| Compound | Symmetry | Theory | Remark | Bulk modulus [GPa] | experiment |
|---|---|---|---|---|---|
| BaIrNiCu | R3m, No. 160 | MACE-MPA-0 (machine-learned potential) | - | 78 | - |
| ZrIn2Al | I4/mmm | DFT (PBEsol) | - | 95 | - |
| W8Al3Ga | Immm, No. 71 | DFT (PBEsol) | - | 229 | - |
| BiFeB2O6 | R-3, No. 148 | HISS | not the ground state | 173 | - |
| GeSi9 | R3m, No. 160 | PET-OMat-S (machine-learned potential) | - | 84 | - |
| HfWPt4 | Pmmm, No. 47 | DFT (PBEsol) | - | 271 | - |
| BaAg2PtSi | I4mm, No. 107 | DFT (PBEsol) | - | 82 | - |
| PtAl5 | C2/m, No. 12 | DFT (PBEsol) | - | 115 | - |
| AgZn2InSe4 | I-42m, No. 121 | DFT (PBEsol) | - | 59 | - |
| MgAl2Te4 | P-42m, No. 111 | PET-OMat-S (machine-learned potential) | - | 30 | - |
| Zr3Pt2NiGa3 | P-62m, No. 189 | PET-OMat-S (machine-learned potential) | - | 146 | - |
| NaMgBN2 | I-4m2, No. 119 | DFT (PBEsol) | - | 71 | - |
| Be3Cd5S8 | R3m | DFT (PBEsol) | - | 67 | - |
| ScZrZn2 | Fm-3m | HSE06 hybrid DFT | - | 94 | - |
| Rb2K2CdBi2 | R-3m, No. 166 | DFT (PBEsol) | - | 11 | - |
| Nb4W5 | P-3m1, No. 164 | PET-OMat-S (machine-learned potential) | - | 233 | - |
| PdNi2InSb | P3m1 | DFT (PBEsol) | - | 141 | - |
| Zn2SnGePAs3 | P1, No. 1 | MACE-MPA-0 (machine-learned potential) | - | 64 | - |
| Nb3Al5 | Fmm2, No. 42 | MACE-MPA-0 (machine-learned potential) | - | 145 | - |
| Pt9MgAl2 | P-3m1 | PET-OMat-S (machine-learned potential) | - | 194 | - |
| Tl3ClBr2 | P-3m1, No. 164 | DFT-LDA | - | 29 | - |
| SrO3 | Aea2, No. 41 | DFT (PBEsol) | - | 63 | - |
| BiSb3Te6 | Pm, No. 6 | rVV10 | - | 34 | BiSb3Te6 (alloy, R-3m): bulk modulus = 39 GPa (ultrasonic pulse-echo) |
| Sc3TlIn2Te6 | C2/m, No. 12 | PET-OMat-S (machine-learned potential) | - | 32 | - |